Cd₂MgZn₇Te₁₀ (Pm)
functional: SevenNet-l3i5 (machine-learned potential)
incompressibility: 40 GPa

Bi2OS2 (P4/nmm), sheet, 2 layers
functional: HSE06@PBE
calculated min. direct gap: 0.914 eV
measured: Bi2OS2 (P4/nmm): optical gap = 0.99 eV (from a Tauc plot that assumes a direct transition, at an unstated temperature, by diffuse reflectance, on a powder)

Mg3SSeTe (Imm2), As substituting for S, 1 in 5
functional: revTPSS
calculated widest band gap in the vicinity of the Fermi level: 1.628 eV
calculated E_gap (HOMO-LUMO): 0.449 eV

WMoO₆ (P4mm), neutral oxygen-site vacancy (V_O) (next to 1 Mo), 32-atom cell
functional: PBEsol
remark: doubtful
M_tot per cell: 0.444 μB
maximum atom-resolved spin moment: 0.148 μB

Ba₂CaPbNb₄O₁₂ (I4/mmm)
functional: vdW-DF2
remark: doubtful: it includes the strain energy of another functional's geometry
mixing enthalpy with respect to P4/mmm BaCaNb₂O₆ and P4/mmm BaPbNb₂O₆: 2.366 meV/atom

ZrTi₃N₄ (Pm3̄m), neutral antisite zirconium on the titanium sublattice (Zr_Ti), 32-atom cell
functional: r²SCAN
electronic DOS in a window of about ±0.4 eV centered on the Fermi energy: 0.397 states/eV per atom

CrTiZrN3 (Imm2), (010) surface, 4.4 Å film
functional: r²SCAN
net magnetization: 0.52 μB/atom

Sc5N4P (R-3m), neutral Sc vacancy (site 3 of 3), 30-atom cell
functional: r²SCAN
electronic DOS in a window of about ±0.4 eV centered on the Fermi energy: 0.100 states/eV per atom

Mg2Zn2SnGe3O12 (R3)
functional: MACE-MPA-0 (machine-learned potential)
θ_D^el: 529.6 K

GaAlB₂N₄ (Cm)
functional: PBE
electron effective mass m*: 0.70 m_0

TaNbAl₆ (P4/mmm), neutral aluminum-site vacancy (V_Al) (next to 8 Al and 4 Nb), 32-atom cell
functional: PBE
average nearest-neighbor outward relaxation at the defect site: -0.026 angstrom
largest displacement of a host atom: 0.062 angstrom

Mg₃FeF₈ (Cmmm), neutral fluorine-site vacancy (V_F) (site 3 of 3), 24-atom cell, from the pure elements
functional: r²SCAN
remark: doubtful: it includes the strain energy of another functional's geometry
energy of formation: 6.49 eV

HfSeTe (P3m1), freestanding sheet, 2 layers
functional: LDA
electronic DOS in a window of about ±0.2 eV centered on the Fermi energy: 0.252 states/eV per atom

Ti2C (Fd-3m), (001) surface, 4.3 Å film
functional: PBEsol
remark: doubtful: the gap is so narrow that the bands may be crossed or inverted
calculated energy gap: 0.02 eV

TiSe₂, hafnium-for-titanium substitution (Hf_Ti) in a sheet, 1 in 12
functional: PBE
electronic DOS in a window of about ±0.4 eV centered on the Fermi energy: 0.256 states/eV per atom

(100) PdNiGe₂ surface (Pmn2₁), 5.3 Å film
functional: PBE
remark: doubtful: it includes the strain energy of another functional's geometry
E_surf: 1.27 J/m2

(001) rutile CrO₂ surface (P4₂/mnm), 7.3 Å film
functional: PBE
net magnetization: 0.67 μB/atom

(001) MgZn₂O₃ surface (Immm), 18.0 Å film
functional: PBEsol
E_surf: 1.76 J/m2

InGaSe₂ (P6₃mc), freestanding sheet, 1 layer
functional: r2SCAN+D4
remark: doubtful
CBM depth below vacuum: 4.28 eV

MnFe2Ni3 (Pmmm)
functional: PBEsol
unit cell dimension a: 2.465 angstrom
lattice parameter b: 3.534 angstrom
lattice constant c: 7.417 angstrom
crystallographic density D_x: 8.807 g/cm³
mean distance to the closest neighbouring atom: 2.455 angstrom
separation of the closest pair of atoms: 2.435 angstrom

CuSe (P4/nmm), freestanding sheet, 2 layers
functional: PBE+D3(BJ)
mean distance to the closest neighbouring atom: 2.429 angstrom
thickness d from the bottommost to the topmost atom: 8.547 angstrom
mean interlayer d-spacing: 5.357 angstrom

β-Ga₂O₃ (C2/m)
functional: HSE06@PBE
calculated min. direct gap: 4.312 eV
measured: smallest direct gap = 4.9 eV (β, ARPES)

(100) InAlO₃ surface (C2/m), 18.9 Å film
functional: PBEsol
E_surf: 0.50 J/m2

Sr₄Se₃S (Pm3̄m), neutral antisite sulfur on the selenium sublattice (S_Se), 32-atom cell
functional: PBE0@PBE
calculated widest band gap in the vicinity of the Fermi level: 3.962 eV
calculated E_gap (HOMO-LUMO): 3.962 eV